We ran GGA-PBEsol on Sc6InN7 [R-3m] and found that its lattice constant a is 3.188 Å, its lattice constant c is 54.35 Å, its density is 5.026 g/cm³, its mean distance to the nearest neighbour is 2.242 Å, its shortest distance from In to its first shell of neighbours is 2.298 Å and its longest distance from In to its first shell of neighbours is 2.298 Å.
When RbKCa2F6 [Fm-3m] is calculated with GGA-PBEsol, the formation energy is -3.43 eV/atom.
We ran r²SCAN on SnCdSeTe [P4/mmm] and found that its calculated band gap is 0.00 eV.
When InAl3O6 [R3] (-2% (0001) biaxial strain) is calculated with GGA-PBEsol, the strain normal to the (0001) plane is 1.294 %.
When MgCdSe2 [P3m1] is calculated with PBEsol+D3, the calculated band gap is 1.17 eV.
When LuYO3 [P3m1] is calculated with GGA-PBEsol, the bulk modulus is 159 GPa.
We ran GGA-PBEsol on Ga3AlO6 [R3] (remark: without LO-TO splitting) and found that its highest zone-center phonon frequency is 687 cm-1.
When dhcp Al [P63/mmc] is calculated with GGA-PBEsol (remark: doubtful), the mean Fermi velocity is 12.66 10⁵ m/s.
When cupric oxide [Fm-3m] is calculated with r²SCAN, the density of states within about 0.4 eV of the Fermi level is 0.719 states/eV per atom.
When hafnium tetrachloride [P2/c] ([001] axis strained uniaxially by -1%) is calculated with PET-OMAD-S+D3(BJ) (machine-learned potential), the energy relative to the unstrained cell is 0.293 meV/atom and the uniaxial stress, positive in tension is -0.379 GPa.
When In5P3As2 [R3m] is calculated with MACE-MPA-0 (machine-learned potential), the formation energy is -0.23 eV/atom.
We ran PET-OMat-S+D3(BJ) (machine-learned potential) on HfGe2TiO8 [Pmm2] ([010] axis strained uniaxially by +1%) and found that its energy relative to the unstrained cell is 0.572 meV/atom and its uniaxial stress, positive in tension is 1.662 GPa.
When Tl3AsS3 [R3m] ([0001]–[11-20] shear strain: +2.25%) is calculated with PET-OMAD-S (machine-learned potential), the energy relative to the unstrained cell is 0.296 meV/atom and the shear stress is 0.167 GPa.
In the lab, Cd0.5Zn0.5S0.5Se0.5 (wurtzite, P63mc) shows a band gap of 2.43 eV (film, 300 K, optical transmission). When CdZnSSe [P3m1] is calculated with HSE06@PBE, the calculated band gap is 2.15 eV.
When TaMoN2 [P-6m2] is calculated with PET-OMat-S (machine-learned potential), the lowest optical phonon at the zone centre (negative if imaginary) is 91.34 cm⁻¹.
We ran PW91 on AgAl [R-3m] (lattice fixed to that of InAl) and found that its density of states within about 0.2 eV of the Fermi level is 0.413 states/eV per atom and its mean Fermi velocity is 10.09 10⁵ m/s.
We ran PET-OMat-S (machine-learned potential) on Sn4GeSi3 [R3m] (-0.5% biaxial strain in the (0001) plane) and found that its energy relative to the unstrained cell is 0.296 meV/atom and its mean in-plane stress, positive in tension is -0.331 GPa.
Measurements on unstrained MgMnGe (P4/nmm) find a volume of 17.14 Å³/atom (diffraction). We ran GGA-PBE on MgMnGe [P4/nmm] ([001] axis strained uniaxially by -2.25%) and found that its volume is 16.2 Å³/atom.
We ran LDA on GaAlNP [P3m1] (remark: doubtful) and found that its elastic constant C44 is 55.93 GPa, its Poisson's ratio (Hill average) is 0.290, its Vickers hardness (empirical estimate) is 8.999 GPa, its longitudinal speed of sound in a polycrystal is 7.112 km/s, its transverse speed of sound in a polycrystal is 3.869 km/s and its elastic Debye temperature is 523.7 K.
We ran HSE06@PBE on Sr2ZnN2 [I4/mmm] (+2% (100) biaxial strain) and found that its calculated smallest direct gap is 1.575 eV.
As measured, GaN (P63mc) has a volume of 11.52 Å³/atom (diffraction). When β-gallium nitride is calculated with GGA-PBEsol, the volume is 11.4 Å³/atom.
We ran r2SCAN+D3(BJ) on Sn2SSe3 [P-3m1] (at 0.5 GPa) and found that its calculated band gap is 0.97 eV.
We ran SCAN on Sc3CdC [Pm-3m] and found that its formation energy is -0.63 eV/atom.
As measured, HfO2 (phase not stated) at ambient pressure has a smallest direct gap of 5.9 eV. We ran HSE06@PBE on HfO2 [P42/nmc] (at 2 GPa) and found that its calculated smallest direct gap is 6.552 eV.